Computed values

tetragonal Ti₂Cu₂WRu₃ (P4mm)
functional: rev-vdW-DF2
remark: doubtful: it includes the strain energy of another functional's geometry
formation energy: -0.08 eV per atom

tetragonal ZrPt₂Cu (I4/mmm)
functional: SevenNet-0 (machine-learned potential)
formation energy: -0.80 eV per atom

Tl3SeO3F3 (R3m)
functional: DFT-LDA
conduction-band effective mass: 0.31 m0

monoclinic MgLi₂SiS₂Se₂ (Pm), Pm chemical order, 58% hetero-pairs
functional: AK13
remark: doubtful
hole effective mass (harmonic mean over directions): 1.868 m0

trigonal Cd₄S₂SeTe (P3m1)
functional: DFT-LDA
bulk modulus B: 56 GPa

GaNbO4 (Pnc2)
functional: r2SCAN meta-GGA
atomic volume: 10.7 Å³ per atom
experimental value: GaNbO4 (C2): volume 12.59 Å³/atom (diffraction)

rhombohedral Ag₃In₂Sn₃ (R-3m)
functional: r2SCAN+rVV10
calculated band gap: 0.00 eV

defect chalcopyrite cadmium aluminum selenide, under biaxial strain of +0.8% in the (001) plane
functional: r2SCAN meta-GGA
unit-cell edge length a: 5.867 angstrom
cell length c: 10.66 angstrom
density ρ: 4.365 g cm⁻³
average distance from each atom to its closest neighbor: 2.437 angstrom
shortest Al–neighbor distance in the first coordination shell: 2.398 angstrom
longest Al bond length in the first coordination shell: 2.402 angstrom
experimental value: unstrained CdAl2Se4 (defect chalcopyrite, I-4): a = 5.73, c = 10.6 Å (298 K); unstrained CdAl2Se4 (tetragonal, chalcopyrite type, I-4): density 4.54 g/cm³ (calculated from X-ray cell)